DFT results

Q: What does DFT (PBEsol) give for MnFe2CoB2 (space group Cm, No. 8)?
A: The volume is 8.5 Å³/atom.

Q: What does DFT (PBEsol) give for GaAlN2 (space group R3m, No. 160) (biaxially strained by +2% in the (11-20) plane)?
A: The volume is 11.3 Å³/atom.

Task: estimate the PET-OMat-S (machine-learned potential) result for Ge3N4 (space group P31c, No. 159) (biaxially strained by +1% in the (0001) plane).
Answer: volume 13.0 Å³/atom

Task: estimate the EAM (force field) result for TaWCo6 (space group P-6m2, No. 187) (-1% uniaxial strain parallel to [0001]).
Answer: volume 12.1 Å³/atom

Q: What does PBE+D3(BJ) give for TiMoS4 (space group P-6m2, No. 187)?
A: The volume is 17.7 Å³/atom.

Task: estimate the DFT (PBEsol) result for Sc2BiAlO6 (space group R3, No. 146).
Answer: volume 11.8 Å³/atom

Task: estimate the DFT (PBEsol) result for CdHg3Se4 (space group P-43m) (-1% biaxial strain in the (001) plane).
Answer: volume 28.7 Å³/atom

Q: What does PBE+U give for GdNdNi12P7 (space group P-6, No. 174)?
A: The volume is 12.6 Å³/atom.

Q: What does DFT (PBEsol) give for RuFe3Si4 (space group R3, No. 146) (biaxially strained by +0.5% in the (0001) plane)?
A: The volume is 11.4 Å³/atom.

Q: What does MACE-MPA-0 (machine-learned potential) give for YSc2In3N6 (space group Cm) (-1.2% biaxial strain in the (001) plane)?
A: The volume is 12.7 Å³/atom.

Task: estimate the DFT (PBEsol) result for PtAuSn2 (space group P-3m1, No. 164).
Answer: volume 21.4 Å³/atom

Task: estimate the DFT (PBE) result for Cu2NiSn (space group F-43m, No. 216).
Answer: volume 14.0 Å³/atom
When Cu2NiSn (Fm-3m) is measured, the volume is 13.26 Å³/atom (diffraction).

Q: What does DFT (PBEsol) give for Li3V3S5Se (space group Cm, No. 8)?
A: The volume is 14.8 Å³/atom.

Q: What does PET-OMAD-S (machine-learned potential) give for Au2AgAl (space group P-6m2, No. 187) (P = 0.5 GPa)?
A: The volume is 19.0 Å³/atom.

Task: estimate the DFT-LDA result for cubic ScN.
Answer: volume 10.9 Å³/atom
Experiment gives it a volume of 10.94 Å³/atom (diffraction).

Q: What does PBE+D3(BJ) give for zinc-blende MgTe?
A: The volume is 32.9 Å³/atom.
When MgTe (P63mc) is measured, the volume is 32.42 Å³/atom (diffraction).